Computed values

Ca4MnV3O13 [R3m]; PBE+U; mean atomic volume: 12.1 A^3/atom
MoFeB2 [I41md]; WC; magnetic moment per atom: 0.43 μ_B/atom
CsCl-type CoFe; PW91; magnetic moment per atom: 2.21 μ_B/atom [lab value: saturation moment per atom 2.5 μB (0 K)]
CdFeCr4S8 [F-43m]; GGA-PBEsol (remark: not the ground state); ρ: 4.197 g/cm^3; nearest-neighbor distance averaged over all atoms: 2.348 Å; unit-cell parameter a: 10.00 Å; mean distance between the cadmium site and the 4 closest atoms: 2.442 Å
Ge2Si3O10 [C2]; MACE-MPA-0 (machine-learned potential); formation energy per atom: -2.48 eV/atom
ordered Sn0.75Ge0.25O2 [P2]; GGA-PBEsol (remark: doubtful); hole conductivity effective mass (directional harmonic mean): 2.398 m₀
Mo3CrN4 [P-3m1], -1.6% axial strain in the [1-100] direction; GGA-PBE; density of states within about 0.2 eV of the Fermi energy: 0.573 states/eV per atom
ZnSe [P4/nmm]; LDA; energy relative to zinc blende: 178.2 meV per atom
ordered In0.5Al0.5Sb [P-4m2], at 2 gigapascals; GGA-PBEsol; theoretical minimum direct band gap: 0.736 eV
Li2NiZrO4 [C2/m]; GGA-PBE; mean atomic volume: 10.1 A^3/atom
ordered W0.75Mo0.25O3 [I4mm], under biaxial strain of -3% in the (001) plane, other dimensions fixed; PW91 (remark: doubtful: the gap is so narrow that the bands may be inverted); conduction-band effective mass: 0.23 m₀
TiCo [Pm-3m]; LDA+SOC (remark: doubtful); density of states within about 0.2 eV of the Fermi energy: 1.359 states/eV per atom; mean carrier speed at the Fermi energy: 3.172 10⁵ m/s
CoNi4Pd5 [P-6m2]; GGA-PBEsol (remark: doubtful); formation energy per atom: 0.10 eV/atom
hexagonal diamond Si; GGA-PBE; relative total energy (I-43m phase taken as zero): -69.84 meV per atom
spinel MnTi2O4; r²SCAN; ρ: 4.535 g/cm^3; nearest-neighbor distance averaged over all atoms: 2.023 Å; unit-cell parameter a: 8.567 Å; mean distance between the titanium site and the 6 closest atoms: 2.056 Å [lab value: density 4.37 g/cm³ (spinel, pycnometry), a = 8.6 Å (spinel, powder)]
PtSi [Pmmn]; GGA-PBEsol; theoretical VBM–CBM gap: 0.00 eV [lab value: PtSi (B31, Pnma): band gap 0 eV (a metal, no gap)]
PbSnSSe [R3m], biaxial ε∥ = +0.8%, (0001) plane; PET-MAD-S 1.6 (machine-learned potential); mean atomic volume: 27.3 A^3/atom
ordered InP0.4As0.6 [R3m]; GFN1-xTB (tight binding); B0: 59 GPa
1T-SnSe2 [P-3m1], -2.25% uniaxial strain along [1-100]; GLLB-SC; theoretical minimum direct band gap: 1.543 eV [lab value: unstrained SnSe2 (P-3m1): smallest direct gap 1.62 eV (optical measurement)]
Ti3VSi8 [Amm2]; PET-OMat-S (machine-learned potential); B0: 136 GPa
TiBiSc2O6 [R32], at 4 gigapascals; r²SCAN; magnetic moment per atom: 0.10 μ_B/atom
Ga2NP [P-4m2]; RPBE; formation energy per atom: -0.21 eV/atom
CsCl-type RuSi [Pm-3m], +1% biaxial strain in the (001) plane; RPBE (remark: doubtful: the k-mesh, or the interpolation on it, may be too coarse); density of states within about 0.2 eV of the Fermi energy: 0.144 states/eV per atom
NaYbS2 [R-3m], same cell size and shape as NaYbSe2; mBJ+SOC; conduction-band effective mass: 0.72 m₀
TiTaSi2 [R-3m]; GGA-PBE; formation energy per atom: -0.27 eV/atom
Ni2P [P-62m]; GGA-PBE; unit-cell parameter a: 5.881 Å; c-axis length: 3.364 Å; ρ: 7.335 g/cm^3; nearest-neighbor distance averaged over all atoms: 2.261 Å; shortest Ni–neighbor distance in the first coordination shell: 2.208 Å; longest Ni bond length in the first coordination shell: 2.660 Å [lab value: a = 5.865, c = 3.387 Å (hexagonal), density 7.33 g/cm³ (hexagonal)]
ScIn2AlO6 [Cm], biaxial ε∥ = -1%, (010) plane; SevenNet-0+D3(BJ) (machine-learned potential); mean atomic volume: 11.8 A^3/atom
ordered GeTe0.5SSe0.5, two-dimensional (2D) nanosheet; GGA-PBE; theoretical VBM–CBM gap: 0.00 eV
Mn6PtNiN2 [P4/mmm]; LDA (VWN)+SOC; theoretical VBM–CBM gap: 0.00 eV
rutile-type MnF2; GGA-PBEsol (remark: not the ground state); magnetic moment per atom: 1.67 μ_B/atom
CdFe2B2O7 [R-3c]; r²SCAN; largest single-site spin moment (m_max): 3.990 μ_B
YCl [P-3m1]; rVV10 (remark: without LO-TO splitting); highest Γ-point phonon frequency: 276 cm⁻¹